{"compound": "tetragonal Bi2Pd", "system": "isolated sheet, layer number N = 1", "method": "LDA", "DOS within ~0.2 eV of EF [states/eV per atom]": 0.412}
{"compound": "hexagonal WP (tungsten monophosphide)", "space_group": "P-6m2, No. 187", "system": "neutral phosphorus vacancy, cell size N_atoms = 36", "method": "optB88-vdW", "DOS within ~0.4 eV of EF [states/eV per atom]": 0.464}
{"compound": "rutile germanium oxide", "system": "(110)-oriented surface, 9.4 Å thick film", "method": "HSE06@PBE", "CBM depth below vacuum [eV]": 5.97}
{"compound": "In4Se3S", "space_group": "Cm", "method": "PBE+D3(BJ)", "hole effective mass (harmonic mean over directions) [m₀]": 0.146}
{"compound": "Pt2Ga3", "space_group": "P-3m1", "system": "(0001) surface, 20.9 Å film", "method": "GGA-PBEsol", "DOS within ~0.2 eV of EF [states/eV per atom]": 0.210}
{"compound": "fcc aluminium", "system": "(111)-oriented surface, 9.3 Å thick film", "method": "GGA-PBEsol", "DOS within ~0.2 eV of EF [states/eV per atom]": 0.485}
{"compound": "trigonal CuGaInLiO4", "space_group": "P3m1, No. 156", "method": "PBE+D3", "remark": "doubtful: the cell and its end members may not have kept one structure", "alloy formation enthalpy from the P-3m1 parent compounds Cu2InGaO4 and Li2InGaO4 [meV/atom]": -0.059}
{"compound": "trigonal Pd2Si (dipalladium silicide)", "space_group": "P31m, No. 157", "system": "neutral antisite silicon on the palladium sublattice (4-fold site), cell size N_atoms = 27", "method": "LDA", "mean radial displacement of the defect's first coordination shell (positive outward) [Å]": 0.131, "maximum displacement of a host atom from its unrelaxed position [Å]": 0.229}
{"compound": "AlN", "space_group": "Fm-3m", "method": "HSE", "calculated energy band gap [eV]": 5.83, "lab value": "AlN (wurtzite, P63mc): band gap = 6.2 eV (298 K)"}
{"compound": "trigonal In6N5P", "space_group": "P3m1, No. 156", "method": "GGA-PBEsol", "cell parameter a [Å]": 3.614, "lattice parameter c [Å]": 17.89}
{"compound": "orthorhombic B4LaW", "space_group": "Cmmm, No. 65", "method": "PET-MAD-S 1.6 (machine-learned potential)", "E_form [eV/atom]": -0.52}
{"compound": "ordered PtS0.25Se1.75", "system": "isolated sheet", "method": "r²SCAN", "remark": "doubtful", "IP [eV]": 5.99}
{"compound": "monoclinic Al2GaIn2N8Y3", "space_group": "Cm, No. 8", "system": "neutral antisite yttrium on the indium sublattice (site 2 of 2), cell size N_atoms = 32", "method": "HSE06@PBE", "calculated maximum gap around the Fermi energy [eV]": 2.400, "calculated energy gap between occupied and unoccupied states [eV]": 2.400}
{"compound": "orthorhombic magnesium silicon nitride", "space_group": "Pna21, No. 33", "system": "(100)-oriented surface, 13.2 Å thick film", "method": "PET-OMat-S+D3(BJ) (machine-learned potential)", "surface energy per unit area [J/m^2]": 2.34}
{"compound": "orthorhombic AuO2Rb", "space_group": "Cmcm, No. 63", "system": "(100)-oriented surface, 7.1 Å thick film", "method": "SevenNet-l3i5+D3(BJ) (machine-learned potential)", "surface energy per unit area [J/m^2]": 0.32}
{"compound": "GaAl3N4", "space_group": "Cm", "system": "(010) surface, 4.7 Å film", "method": "GGA-PBE", "surface energy per unit area [J/m^2]": 2.15}
{"compound": "3R-CuLaO2", "method": "GGA-PBE", "cell parameter a [Å]": 3.860, "lattice parameter c [Å]": 17.08, "density [g/cm^3]": 5.299, "mean distance to the closest neighbouring atom [Å]": 1.979, "smallest interatomic separation [Å]": 1.821, "lab value": "a = 3.833, c = 17.092 Å (delafossite)"}
{"compound": "SnGeSi6O16", "space_group": "C2", "method": "GGA-PBEsol", "atomic volume [A^3/atom]": 15.3}
{"compound": "Ir2P", "space_group": "Fm-3m", "method": "optB88-vdW", "DOS within ~0.4 eV of EF [states/eV per atom]": 0.333}
{"compound": "antifluorite dilithium selenide", "system": "(111)-oriented surface, 6.9 Å thick film", "method": "PBEsol+D3", "surface energy per unit area [J/m^2]": 0.58}
{"compound": "orthorhombic OsS2 (osmium(IV) sulfide)", "space_group": "Pnnm, No. 58", "system": "(100)-oriented surface, 18.0 Å thick film", "method": "HSE", "calculated energy band gap [eV]": 0.00, "lab value": "bulk OsS2 (Pa-3): optical gap = 2.0 eV (300 K, direct)"}
{"compound": "rhombohedral AgCrSe2 (silver chromium diselenide)", "space_group": "R3m, No. 160", "system": "copper substituting for silver, 1 of 7 replaced", "method": "r²SCAN", "total spin magnetic moment of the cell [Bohr magnetons]": 21, "max. atomic spin moment ms [Bohr magnetons]": 3.173}
{"compound": "trigonal AlAs3GaIn", "space_group": "P3m1, No. 156", "system": "(11-20)-oriented surface, 4.2 Å thick film", "method": "HSE", "IP [eV]": 5.77}
{"compound": "Zr3WCo2Si3", "space_group": "Amm2", "method": "GGA-PBEsol", "DOS within ~0.4 eV of EF [states/eV per atom]": 0.558}
{"compound": "cubic AgW3", "space_group": "Pm-3m, No. 221", "system": "(111)-oriented surface, 6.9 Å thick film", "method": "GGA-PBEsol", "E_vac − EF [eV]": 5.28}
{"compound": "tetragonal MoAs (molybdenum monoarsenide)", "space_group": "I41md, No. 109", "system": "(110)-oriented surface, 7.1 Å thick film", "method": "GGA-PBEsol", "mean distance to the closest neighbouring atom [Å]": 2.450, "z_max − z_min of the slab's atomic positions [Å]": 6.005, "smallest interatomic separation [Å]": 2.378}
{"compound": "cubic Fe (elemental iron)", "space_group": "Fm-3m, No. 225", "method": "CHGNet 0.3.0 (machine-learned potential)", "atomic volume [A^3/atom]": 10.7, "lab value": "volume = 11.58 Å³/atom (diffraction)"}
{"compound": "SnGeSi4", "space_group": "Cm", "method": "GGA-PBEsol", "calculated min. direct gap [eV]": 0.580}
{"compound": "monoclinic Al4AsP2Sb", "space_group": "Pm, No. 6", "method": "PBE0@PBE", "calculated energy band gap [eV]": 1.82}
{"compound": "ilmenite cadmium metastannate", "space_group": "R-3, No. 148", "system": "(0001)-oriented surface, 5.0 Å thick film", "method": "GGA-PBE", "calculated min. direct gap [eV]": 2.043, "lab value": "bulk CdSnO3 (ilmenite, R-3): band gap = 3.07 eV"}
{"compound": "hexagonal close-packed zirconium", "system": "(0001)-oriented surface, 12.8 Å thick film", "method": "GGA-PBEsol", "mean distance to the closest neighbouring atom [Å]": 3.048, "z_max − z_min of the slab's atomic positions [Å]": 10.01, "smallest interatomic separation [Å]": 3.015}
{"compound": "hexagonal As2CCa3V", "space_group": "P-6m2, No. 187", "system": "antimony substituting for vanadium, 1 of 4 replaced", "method": "MACE-MPA-0 (machine-learned potential)", "substitution energy [eV]": -1.48}